Calculated properties

[DFT-HSE06] GdKCs2Br6 [Fm-3m, cubic]: calculated min. direct gap = 5.42 eV
[GW (G0W0 from r²SCAN)] Zr2Lu2O7 [C2/m, monoclinic]: calculated min. direct gap = 6.52 eV, spectral weight of the quasiparticle peak at the VBM = 0.77, QP weight at the CBM = 0.85, calculated electronic band gap Eg with SOC included = 6.14 eV, calculated minimum direct band gap with spin-orbit coupling = 6.40 eV
[DFT-HSE06] CaOHAt [C2/m, monoclinic]: calculated min. direct gap = 3.65 eV, calculated electronic band gap Eg with SOC included = 2.85 eV, calculated minimum direct band gap with spin-orbit coupling = 2.97 eV
[DFT-HSE06] C6H16Cl4MnN2 [P2_1/m, monoclinic]: calculated min. direct gap = 6.00 eV
[DFT-HSE06] BiYbBa2Na3Sb2 [Amm2, orthorhombic]: calculated min. direct gap = 1.24 eV, calculated electronic band gap Eg with SOC included = 0.92 eV, calculated minimum direct band gap with spin-orbit coupling = 0.92 eV
[DFT-HSE06] WNpCsO6 [Imma, orthorhombic]: calculated min. direct gap = 2.21 eV
[r²SCAN+rVV10] Cd3In2S6 [R3]: calculated min. direct gap = 1.67 eV
[DFT-HSE06] C9H8Cl3NO2 [P-1, triclinic]: calculated min. direct gap = 4.01 eV, calculated electronic band gap Eg with SOC included = 3.98 eV
[DFT-HSE06] NbNaO2 [P6_3/mmc, hexagonal]: calculated min. direct gap = 2.41 eV, calculated electronic band gap Eg with SOC included = 2.26 eV
[DFT-r2SCAN] TlCm3O6 [Cmc21]: calculated min. direct gap = 0.66 eV
[DFT-HSE06] CsAg2Sc3Se6 [C2/m]: calculated min. direct gap = 1.97 eV, calculated electronic band gap Eg with SOC included = 1.70 eV, calculated minimum direct band gap with spin-orbit coupling = 1.93 eV
[DFT-HSE06] SrI2 [Pbca, orthorhombic]: calculated min. direct gap = 4.94 eV, calculated electronic band gap Eg with SOC included = 4.59 eV, calculated minimum direct band gap with spin-orbit coupling = 4.59 eV
[DFT-HSE06] Cu2NiTi3S8 [R-3m]: calculated min. direct gap = 0.13 eV
[DFT-HSE06] ZnO2 [Pa-3]: calculated min. direct gap = 4.61 eV, calculated electronic band gap Eg with SOC included = 4.47 eV [measured: ZnO2 (Pa-3): band gap 4.6 eV (nanostructure, optical absorption)]
[DFT-r2SCAN] K5TlCO3Se3 [P-1, triclinic]: calculated min. direct gap = 1.98 eV, calculated electronic band gap Eg with SOC included = 1.94 eV
[DFT-HSE06] HgInAsSe [R3m]: calculated min. direct gap = 0.20 eV, calculated electronic band gap Eg with SOC included = 0.08 eV, calculated minimum direct band gap with spin-orbit coupling = 0.08 eV
[DFT-HSE06] PdFrF5 [Imma, orthorhombic]: calculated min. direct gap = 2.08 eV, calculated electronic band gap Eg with SOC included = 2.07 eV, calculated minimum direct band gap with spin-orbit coupling = 2.08 eV
[DFT-HSE06] FeF6 [C2/c, monoclinic]: calculated min. direct gap = 2.97 eV
[r²SCAN+rVV10] C5H6N10O [P-1, triclinic]: calculated min. direct gap = 2.39 eV
[DFT-HSE06] CoS2O8 [P1, triclinic]: calculated min. direct gap = 1.41 eV
[DFT-HSE06] AgLaSrS3 [Cmcm, orthorhombic]: calculated min. direct gap = 2.98 eV, calculated electronic band gap Eg with SOC included = 2.71 eV
[DFT-HSE06] Ag2O5Se [Pnnm, orthorhombic]: calculated min. direct gap = 1.31 eV
[DFT-HSE06] UCeRa2O6 [Fm-3m, cubic]: calculated min. direct gap = 2.72 eV
[DFT-HSE06] SnRuMg [I4mm, tetragonal]: calculated min. direct gap = 0.96 eV, calculated electronic band gap Eg with SOC included = 0.00 eV
[DFT-r2SCAN] KNaHfF6 [P-31c]: calculated min. direct gap = 8.12 eV, calculated electronic band gap Eg with SOC included = 8.07 eV
[DFT-HSE06] Ga2Te3 [C2/m, monoclinic]: calculated min. direct gap = 0.75 eV, calculated electronic band gap Eg with SOC included = 0.70 eV, calculated minimum direct band gap with spin-orbit coupling = 0.80 eV [measured: Ga2Te3 (sphalerite, F-43m): band gap 1.35 eV (298 K)]
[DFT-HSE06] C30H24N4 [P-1, triclinic]: calculated min. direct gap = 2.82 eV, calculated electronic band gap Eg with SOC included = 2.82 eV
[DFT-HSE06] ZnLi4H6 [Cc, monoclinic]: calculated min. direct gap = 5.33 eV, calculated electronic band gap Eg with SOC included = 5.17 eV
[DFT-HSE06] ZnGeF6 [P-31c]: calculated min. direct gap = 7.28 eV, calculated electronic band gap Eg with SOC included = 7.17 eV
[DFT-HSE06] AlInK2Se4 [I-4, tetragonal]: calculated min. direct gap = 2.86 eV, calculated electronic band gap Eg with SOC included = 2.83 eV
[r²SCAN+rVV10] C7H6N4NiS2 [P2_1/c, monoclinic]: calculated min. direct gap = 2.05 eV
[DFT-HSE06] ZnHfS3O12 [R3c, rhombohedral]: calculated min. direct gap = 6.71 eV, calculated electronic band gap Eg with SOC included = 6.64 eV, calculated minimum direct band gap with spin-orbit coupling = 6.64 eV